CsIBrF (space group I4/mmm, tetragonal) by PET-MAD-S 1.6 (machine-learned potential) → volume 36 Å^3/atom
Pt4Pd4Zn (space group I4/mmm) by DFT-r2SCAN → volume 15 Å^3/atom
AgPbSeF (space group P4/nmm) by MACE-MPA-0 (machine-learned potential) → volume 21 Å^3/atom
Sc3C (space group Immm) by PET-OMAD-S (machine-learned potential) → volume 19 Å^3/atom
VWTaC₃ (space group P3m1, trigonal) by DFT-r2SCAN → volume 10 Å^3/atom
Mo₂TiSe₃Te₃ (space group Cm, monoclinic) by r²SCAN+rVV10 → volume 24 Å^3/atom
Zr₄Cu₃AuAlGa₃ (space group R3m, rhombohedral) by MACE-MPA-0 (machine-learned potential) → volume 19 Å^3/atom
ordered In₀.₅Ga₀.₅As (space group P4/mmm, tetragonal) by MACE-MPA-0 (machine-learned potential) → volume 21 Å^3/atom
TaSi (space group P2₁3, cubic) by DFT-r2SCAN → volume 16 Å^3/atom
NbCo2 (space group P63/mmc) by DFT-r2SCAN (remark: doubtful) → volume 13 Å^3/atom; vs experiment: NbCo2 (Fd-3m): volume 12.95 Å³/atom (diffraction)
HfTiNb2Ge2 (space group I4mm) by DFT-r2SCAN → volume 18 Å^3/atom
ordered In₀.₂Ga₀.₄Al₀.₄N (space group I4mm, tetragonal) by DFT-PBEsol → volume 10 Å^3/atom